Within OFR2, PdAl (space group P2₁3) is found to have a volume per atom of 14.2 Å3/atom.
Within r2SCAN, Y₂LuFeO (space group P4/mmm) (at 15 GPa) is found to have a volume per atom of 17.8 Å3/atom.
Within r2SCAN+rVV10, Rh₇Al (space group Fm3̄m) is found to have a volume per atom of 13.6 Å3/atom.
B7As2Sb5 (space group R3m) was studied in PBEsol, where its volume per atom equals 16.6 Å3/atom.
Within r2SCAN, SrAl₂B₂O₇ (space group R32) is found to have a volume per atom of 13.9 Å3/atom. Measurements on SrAl2B2O7 (R32) find a volume of 13.84 Å³/atom (diffraction).
Sr₄ZnCdBi₄ (space group Cm) was studied in PBEsol, where its volume per atom equals 33.5 Å3/atom.
Within HSE06, Au₂SnCuIn₂ (space group P4̄m2) is found to have a volume per atom of 22.3 Å3/atom.
Within TM, Ni₅GeSi (space group P4/mmm) is found to have a volume per atom of 11.4 Å3/atom.
Within LDA, tungstenite (WS₂) (space group P6₃/mmc) (at 1.5 GPa) is found to have a volume per atom of 16.7 Å3/atom. Experiment gives WS2 (P63/mmc) at ambient pressure a volume of 17.68 Å³/atom (diffraction).
V₂Zn₅Pt (space group C222) was studied in PET-OMat-S (machine-learned potential), where its volume per atom equals 14.5 Å3/atom.
Within r2SCAN, CsAg₂RhCl₆ (space group R3̄) is found to have a volume per atom of 30.6 Å3/atom.
Within PET-MAD-S 1.6 (machine-learned potential), In₃AlGa₂Sb₆ (space group P31m) is found to have a volume per atom of 32.0 Å3/atom.